With r2SCAN, we obtain for TaIrSi [P$\bar{6}$2m, No. 189] an average volume per atom of 14.7 Å3/atom. Experimentally, TaIrSi (Pnma) has a volume of 14.64 Å³/atom (diffraction).
With r2SCAN, we obtain for Fe2NiPd [I-4m2] a heat of formation of -0.04 eV per atom.
With r2SCAN, we obtain for CaMnPF [P4/nmm] a maximum magnetic moment on an individual atom of 3.61 μB, a magnetisation μ$_{0M}$ of 0.00 T and an E(lowest non-FM order) − E(FM) of -544 meV per magnetic atom.
With r2SCAN, we obtain for Ga2S3 [C2/m] a magnetic moment per atom of 0.00 Bohr magnetons per atom.
With r2SCAN+U, we obtain for Cs$_{2}$AgCeI$_{6}$ [Fm$\bar{3}$m, No. 225] a crystal density of 4.56 g cm⁻³ and a ΔE vs. competing phases of 17 meV per atom.
With r2SCAN, we obtain for BaNiF$_{4}$ [Cmc2$_{1}$, No. 36] an average volume per atom of 14.5 Å3/atom. Experimentally, it has a volume of 14.59 Å³/atom (296 K, diffraction).
Calculations on CsSrTeCl [P4/nmm, No. 129] with HSE06 yield a calculated E$_{g}$^dir of 2.84 eV.
Calculations on CaLaMnO$_{4}$ [P4/nmm, No. 129] with r2SCAN+U+rVV10 yield a heat of formation of -3.03 eV per atom.
Calculations on Cs$_{2}$BrCl [P4/mmm, No. 123] with r2SCAN+rVV10 yield an average volume per atom of 36.3 Å3/atom.
With r2SCAN, we obtain for SrCeN$_{2}$ [I4$_{1}$/amd, No. 141] a crystal density of 6.15 g cm⁻³, a ΔE vs. competing phases of 41 meV per atom and a cohesive energy per atom of 5.19 eV per atom.
With r2SCAN fit to orders, Monte Carlo, we obtain for CuMnTeI [I2$_{1}$2$_{1}$2$_{1}$, No. 24] (transition: Néel) an antiferromagnetic ordering temperature T_N by total-energy mapping of 174 K.
With r2SCAN, we obtain for LuNbO$_{4}$ [I4$_{1}$/amd, No. 141] an average volume per atom of 14.0 Å3/atom.
Calculations on Cu$_{2}$CoGeS$_{4}$ [I$\bar{4}$2m, No. 121] with a test of r2SCAN's magnetic order (no splitting calculated) yield a HSE06 mean altermagnetic band splitting of 0.000 eV.
With r2SCAN, we obtain for Na$_{2}$LiSn [P6$_{3}$/mmc, No. 194] a crystal density of 2.64 g cm⁻³, a ΔE vs. competing phases of 74 meV per atom, a cohesive energy per atom of 1.97 eV per atom and a Fermi-level density of states of 0.76 per eV per atom.
With r2SCAN, we obtain for Li2Ca [Fm-3m] a crystal density of 0.81 g cm⁻³, a cohesive energy per atom of 1.30 eV per atom and a Fermi-level density of states of 0.76 per eV per atom.
With the free ion's multiplets, we obtain for EuGaF5 [P21] an effective paramagnetic moment μ$_{eff}$ of the isolated f-electron ion at room temperature of 7.9 μB.